Compound  Symmetry  System  experiment  Theory  Remark  Result
YAuP2  I-4m2  on the lattice of YNiP2  -  DFT-r2SCAN  -  computed electronic band gap 0.0 eV
Ti<sub>3</sub>Nb<sub>3</sub>Si<sub>4</sub>  Amm2, #38  -  -  DFT-PBEsol  -  ΔH<sub>f</sub> -0.8 eV atom⁻¹
Ba<sub>2</sub>Ac<sub>2</sub>O<sub>4</sub>IBr  Amm2, #38  -  -  DFT-r2SCAN  -  electron effective mass m* 0.42 m_0
tetragonal TaNi<sub>3</sub>  -  -3.6% biaxial strain in the (001) plane, other dimensions held  -  DFT-HSE06  without LO-TO splitting  top zone-centre optical mode 307 cm⁻¹
AgMg2AlO4  I-42m  -  -  DFT-r2SCAN  -  harmonic average of the effective mass of holes over crystal directions 1.957 m_0
In<sub>7</sub>PAs<sub>6</sub>  R3m, #160  +2% uniaxial strain along [11-20]  -  SevenNet-0+D3(BJ) (machine-learned potential)  -  strain energy per atom 1.767 meV/atom; uniaxial stress σ (positive in tension) 0.974 GPa
GeS2  Fdd2  -  GeS2 (amorphous, glass): optical gap = 3.2 eV (approximate)  DFT-HSE06  -  computed electronic band gap 3.7 eV
Mg<sub>4</sub>Mn<sub>4</sub>Si<sub>3</sub>Ge  I4mm, #107  -  -  DFT-r2SCAN  not the ground state; doubtful: the cells may be in different spin or electronic states, so their differences needn't come from the stated change  lowest optical phonon frequency at Γ (imaginary shown as negative) 110.2 cm⁻¹
Rb3In2I5  C2/m  -  -  DFT-HSE06  -  volumetric mass density 3.848 g/cm3; average nearest-neighbor distance 3.595 Å; lattice parameter a 17.07 Å; cell parameter along the b axis 5.158 Å; cell length c 12.60 Å; conventional-cell β 119.3 deg
barium indate (Ba<sub>2</sub>In<sub>2</sub>O<sub>5</sub>)  Ima2, #46  +2.4% uniaxial strain along [100]  Ba2In2O5 (Ima2): optical gap = 2.94 eV (at an unstated temperature, by diffuse reflectance spectroscopy, on a polycrystal)  B3LYP  -  computed electronic band gap 2.4 eV
gadolinium orthogallate (GdGaO<sub>3</sub>)  R3c, #161  -  -  AM05+U+SOC  -  electron effective mass m* 0.46 m_0
GaAl<sub>2</sub>BN<sub>4</sub>  I-4, #82  -  -  DFT-PBEsol  -  harmonic average of the effective mass of holes over crystal directions 0.612 m_0; Hill shear modulus 144.0 GPa; Young's modulus E in the Hill approximation 357.6 GPa; single-crystal elastic constant C11 357.6 GPa; single-crystal elastic constant C12 162.3 GPa